C2SiTa in R3m, No. 160 by PW91 (remark: doubtful: it includes the strain energy of another functional's geometry) -> formation energy per atom 0.06 eV atom⁻¹
CaO3Sr2 in P-3m1, No. 164, (0001) in-plane biaxial strain of +2.4%, no out-of-plane cell relaxation by rigid-ion Morse (force field) (remark: without LO-TO splitting) -> highest optical phonon frequency at Γ 473 cm-1
1H-AlCaSi, +1.5% (0001) biaxial strain by DFT (PBE) -> average DOS within approximately ±0.2 eV of the Fermi level 0.346 states/eV per atom, mean carrier speed at the Fermi energy 6.605 10⁵ m/s, energy difference ΔE with respect to the unstrained lattice 5.864 meV per atom, direction-averaged in-plane stress σip (positive for tension) 2.780 GPa
Ag3IBr2 in P-3m1 by RPBE -> conduction-band effective mass 0.20 m_0
HfNbSi4Zr2 in Pmm2, No. 25 by PET-OMat-S (machine-learned potential) -> lowest zone-center optical phonon frequency (negative if imaginary) -40.41 cm-1
S3Sb4Se3 in P2/m, No. 10 by PET-OMAD-S+D3(BJ) (machine-learned potential) -> formation energy per atom -0.30 eV atom⁻¹
pyrite-type RuS2 in Pa-3, No. 205 by PET-OMAD-S (machine-learned potential) -> atomic volume 14.5 Å³ per atom [measured: volume = 14.72 Å³/atom (diffraction)]
CdGe2HfO5 in P3m1, No. 156 by DFT (PBE) (remark: doubtful: it includes the strain energy of another functional's geometry) -> formation energy per atom -1.56 eV atom⁻¹